Computed values

Crystal, Space group, Case, experiment, Theory, Remark, Result
C49-titanium disilicide, -, -, -, G₀W₀@r2SCAN, -, lifetime of electrons at 2 eV by G0W0 8.6 fs; inelastic mean free path of electrons at 2 eV by G0W0 2.7 nm; inelastic mean free path of electrons at 5 eV by G0W0 1.0 nm; lifetime of holes at 2 eV by G0W0 11.5 fs; inelastic mean free path of holes at 2 eV by G0W0 6.18 nm
Sc2MgHf, "P4/mmm, #123", -, -, r2SCAN meta-GGA, -, density 5.20 g/cm³; energy above competing phases 7 meV/atom; cohesive energy 4.06 eV/atom; states at Fermi level 0.87 per eV per atom
MoPd3, "R-3m, #166", -, -, r2SCAN meta-GGA, -, "spin polarisation of the current, negative for the minority spin 0.00 %; lowest plasma frequency of any direction 4.91 eV; highest plasma frequency of any direction 7.26 eV; resistivity times mean free path 6.5 10⁻¹⁶ Ω m²; resistivity times mean free path, along the best axis 5.2 10⁻¹⁶ Ω m²; resistivity times mean free path, along the worst axis 12.5 10⁻¹⁶ Ω m²"
beta-BaZn2As2, "I4/mmm, #139", start: PBEsol, -, G₀W₀@PBEsol, -, quasiparticle weight Z at the Fermi level by G0W0 from PBEsol 0.729; narrowing of the bands at the Fermi level by G0W0 from PBEsol -30 %; occupied bandwidth by G0W0 from PBEsol 5.76 eV
LuPt2Si2, "I4/mmm, #139", -, -, "r2SCAN, from the optical spectrum", -, plasma energy of the free electrons 5.18 eV
Ag2AlBSe4, "I-4, #82", -, -, HSE06 hybrid DFT, -, calculated band gap 2.43 eV
YNi2Al3, "P6/mmm, #191", -, -, r2SCAN meta-GGA, -, density 5.07 g/cm³; energy above competing phases -7 meV/atom; cohesive energy 4.72 eV/atom; states at Fermi level 0.36 per eV per atom
AuSiP, "R3m, #160", -, -, HSE06+D3, -, calculated band gap 1.31 eV
(20-21)-oriented LiSrCd4 surface, "P-6m2, #187", -, -, r2SCAN meta-GGA, -, surface energy 0.71 J/m2
La4Pt2Bi, Cmcm, -, -, r2SCAN+rVV10, -, bulk modulus 60 GPa
AgAlSeS, "Cc, #9", -, -, "HSE06 with spin-orbit coupling where it matters, at 300 K", -, density-of-states mass of the holes in HSE06 1.73 mₑ
Ti2Pd3, "Cmcm, #63", -, -, r2SCAN meta-GGA, -, magnetic moment 0.00 μB/atom
AgMg2InSe4, "Cm, #8", -, -, r2SCAN meta-GGA, -, lattice thermal conductivity along a at 300 K by the Boltzmann equation in r2SCAN 0.94 W/(m K); lattice thermal conductivity along b at 300 K by the Boltzmann equation in r2SCAN 1.74 W/(m K); lattice thermal conductivity along c at 300 K by the Boltzmann equation in r2SCAN 1.13 W/(m K); free path beyond which half of the heat is carried at 300 K by the Boltzmann equation in r2SCAN 8.2 nm; mean lattice thermal conductivity with one isotope of each element at 300 K by the Boltzmann equation in r2SCAN 1.28 W/(m K); share of the heat-carrying phonons' scattering that is by four-phonon collisions at 300 K by the Boltzmann equation in r2SCAN 29.8 %
NaMg3(HAsO4)2(AsO4), "C2/c, #15", -, -, "r2SCANh, of the electrons alone, at long wavelengths", -, birefringence 0.055; refractive index 1.658
(011)-oriented Mn3Ru13 surface, "Amm2, #38", -, -, r2SCAN meta-GGA, -, surface energy 2.67 J/m2
AlGeO3, "P-31m, #162", -, -, HSE06 hybrid DFT, -, lattice thermal conductivity in its best direction at 300 K by the Boltzmann equation in HSE06 50.64 W/(m K)
BaCaSn, "Pnma, #62", -, -, HSE06 hybrid DFT, with a line 91% as strong at 159 cm⁻¹, frequency of the strongest infrared line in HSE06 76 cm⁻¹
zinc diarsenide (ZnAs2), "P21/c, #14", -, volume = 23.29 Å³/atom (diffraction), r2SCAN meta-GGA, -, volume 23.2 Å³/atom
Sc3Hf4N8, "C2/m, #12", -, -, r2SCAN meta-GGA, -, phonon-limited resistivity at 300 K along the best direction in r2SCAN 21.00 μΩ cm
Hf7ZrO16, P1, -, -, r2SCAN meta-GGA, -, volume 11.2 Å³/atom
InGeTe3, "P-31m, #162", -, -, r2SCAN meta-GGA, -, calculated band gap 0.83 eV
Zn4TeSe2S, "I-42m, #121", -, -, G0W0 with spin-orbit coupling, -, calculated band gap 2.52 eV
NiMnIn2O6, "P21/c, #14", -, -, HSE06 hybrid DFT, -, calculated least direct gap 3.19 eV; calculated band gap with spin-orbit coupling 3.14 eV
Zr3TiN4, "Pm-3m, #221", -, -, "r2SCAN, from the Fermi surface", -, mean plasma frequency 5.95 eV